- Ge3Si3C4 (R3m), at 2 GPa: DFT (LDA) calculated band gap 0.0 eV
- Co2 O4 Pd1 Si1 (Fmm2), +3% biaxial strain in the (001) plane: DFT-r2SCAN calculated band gap 0.0 eV
- F3 Sb1 (P6_3), at 4 GPa: HSE06+D3 calculated band gap 5.6 eV [lab value: F3 Sb1 (Ama2) at ambient pressure: optical gap = 4.3 eV (UV-vis-NIR absorption edge)]
- Ir1 Re3 (Pm-3m), -2% biaxial strain in the (001) plane: LDA+SOC calculated band gap 0.0 eV
- Ni1 Si1 (Pmmn): DFT-HSE06 calculated band gap 0.0 eV [lab value: Ni1 Si1 (Pnma): band gap = 0 eV (metallic, no gap)]
- Nb2Ru7 (C2/m): DFT-r2SCAN calculated band gap 0.0 eV
- Al5 Ni1 Ti1 W1 (P2): HSE03 calculated band gap 0.0 eV
- Bi3 Ga4 Sb1 (R3m): DFT-HSE06 calculated band gap 0.0 eV